DFT results

Within HSE06@PBE, Pb2AsTaO6 (Amm2) (+2% uniaxial strain along [001], other dimensions held) is found to have a computed Eg of 1.72 eV. PtAgRh3 (R3m) was studied in DFT (LDA), where its formation enthalpy equals 0.10 eV per atom. the europium cobalt silicide EuCo10Si2 (No. 129) was studied in PBE+U, where its cell length a equals 8.339 Å and its c lattice constant equals 4.596 Å. Within PET-MAD-S 1.6+D3(BJ) (machine-learned potential), wurtzite aluminum antimonide (-2.25% (10-10) biaxial strain) (remark: without LO-TO splitting) is found to have a maximum zone-center phonon frequency (no LO-TO splitting) of 342 cm⁻¹. Measurements on unstrained AlSb (F-43m) find a highest zone-centre phonon of 319 cm⁻¹ (infrared reststrahlen reflectivity). Within DFT-PBEsol, CrSeO6 (No. 99) is found to have a formation enthalpy of -0.79 eV per atom. Within PW91, NbCu intermetallic (No. 194) is found to have an avg. Fermi velocity vF of 2.551 10⁵ m/s. Cd6SSe5 (No. 156) (+1.12% shear deformation between [0001] and [11-20]) was studied in PBE+D4, where its E(ε) − E(0) equals 0.130 meV atom⁻¹ and its shearing stress (τ) equals 0.129 GPa. A 2D form of GeSSe (biaxial strain ε∥ = -1%) was studied in PBE+D3(BJ) (remark: doubtful), where its work function Φ equals 5.76 eV. HfSnTe2Se2 (No. 5) (under uniaxial strain of +0.75% in the [100] direction) was studied in DFT-PBE (remark: doubtful), where its direction-averaged hole mass mh (harmonic mean) equals 0.923 mₑ. Within DFT-PBE, rock-salt hafnium carbide is found to have an incompressibility of 240 GPa. In experiments on it, the bulk modulus is 242 GPa (B1 NaCl, 298 K). Within DFT-PBEsol, ScP (scandium phosphide) (No. 194) is found to have a density of states within about 0.2 eV of the Fermi energy of 0.154 states/eV per atom. Within DFT-PBEsol, LaAs3O9 (No. 20) (fixed LaP3O9 cell) is found to have a mean NN distance of 1.728 Å and an As-site bond length averaged over the 4 nearest neighbours of 1.709 Å. Within DFT-PBE, ordered Mg0.75Zn0.25O (No. 123) (under uniaxial strain of -3% in the [001] direction) is found to have a computed Eg of 3.11 eV. phenacite-type germanium nitride (+2.4% strain along the [0001] axis, no transverse cell relaxation) was studied in PET-OMat-S+D3(BJ) (machine-learned potential), where its E(ε) − E(0) equals 8.594 meV atom⁻¹ and its σ (uniaxial, tension positive) equals 8.923 GPa. ordered Mg0.5Zn0.5Te (No. 156) was studied in DFT (r2SCAN), where its direction-averaged hole mass mh (harmonic mean) equals 0.345 mₑ. WMo2 intermetallic (No. 69) (-0.75% (001) biaxial strain) was studied in EAM (force field) (remark: without LO-TO splitting), where its maximum zone-center phonon frequency (no LO-TO splitting) equals 256 cm⁻¹. In4GaP2As3 (No. 160) was studied in DFT-PBEsol, where its cell length a equals 4.185 Å, its c lattice constant equals 51.39 Å, its volumetric mass density equals 5.214 g/cc, its mean NN distance equals 2.542 Å, its minimum first-shell distance around P equals 2.503 Å and its largest P–ligand distance in the first coordination shell equals 2.557 Å. the lithium titanium sulfide LiTi3S6 (No. 164) (fixed LiMo3S6 cell) was studied in PBE+D3(BJ), where its mean NN distance equals 2.389 Å and its Ti-site bond length averaged over the 6 nearest neighbours equals 2.388 Å. Within DFT-PBEsol, the iron cobalt sulfide FeCoS2 (No. 166) is found to have a cell length a of 3.295 Å, a c lattice constant of 16.50 Å, a volumetric mass density of 5.744 g/cc and a mean NN distance of 2.316 Å. Within DFT-PBEsol, the cesium manganese sulfide Cs2MnS2 (No. 72) (+1.5% strain along the [001] axis, no transverse cell relaxation) is found to have a total magnetic moment per atom of 1.00 Bohr magnetons per atom. MnFe2 intermetallic (No. 12) was studied in MEAM (force field), where its isotropic shear modulus μ (Hill approximation) equals 43.36 GPa, its modulus of elasticity (Hill average) equals 118.5 GPa, its ν_VRH equals 0.366, its longitudinal sound speed in the polycrystalline material equals 5.170 km/s, its S-wave velocity of the polycrystalline material equals 2.376 km/s and its Debye temperature ΘD from the average sound velocity equals 348.1 K. InB3P2Sb2 (Pm) was studied in MACE-MPA-0 (machine-learned potential), where its cell volume per atom equals 18.4 Å3/atom. the tantalum titanium silicide TaTiSi2 (No. 65) (+0.8% (010) biaxial strain) was studied in DFT-PBEsol, where its density of states within about 0.2 eV of the Fermi energy equals 0.516 states/eV per atom. Within DFT (r2SCAN), the gold tungsten oxide Au4WO4 (No. 139) is found to have a computed Eg of 0.00 eV. BaF2 (barium fluoride) (No. 189) was studied in DFT-PBEsol, where its elastic constant C33 equals 105.3 GPa and its elastic constant C44 equals 25.91 GPa. Within DFT-PBEsol, Ni3Cu3Sn2 intermetallic (No. 25) (-0.5% (001) biaxial strain) is found to have a computed Eg of 0.00 eV. Within DFT-PBEsol, the manganese iron platinum germanide MnFe2PtGe2 (No. 156) is found to have a volumetric mass density of 10.69 g/cc, a mean NN distance of 2.411 Å, a cell length a of 4.165 Å, a c lattice constant of 5.243 Å and a Pt-site bond length averaged over the 11 nearest neighbours of 2.656 Å. dhcp aluminum (initial structure: P63/mmc) was studied in DFT (LDA), where its Debye temperature ΘD from the average sound velocity equals 435.9 K. When Al (phase not stated) is measured, the Debye temperature is 418 K (1 to 20 K, calorimetric). Within DFT-PBEsol, ordered GaP0.5As0.5 (No. 115) (remark: without LO-TO splitting) is found to have a maximum zone-center phonon frequency (no LO-TO splitting) of 357 cm⁻¹. the strontium titanium iron oxide Sr2TiFeO6 (No. 225) was studied in DFT (r2SCAN), where its cell volume per atom equals 11.6 Å3/atom. the tantalum niobium vanadium nitride TaNbVN3 (No. 187) (P-6m2 site ordering, fraction of unlike pairs = 14%) was studied in DFT-PBEsol, where its density of states within about 0.4 eV of the Fermi energy equals 0.146 states/eV per atom. LiO4I (No. 88) was studied in DFT-PBEsol (remark: without LO-TO splitting), where its maximum zone-center phonon frequency (no LO-TO splitting) equals 788 cm⁻¹.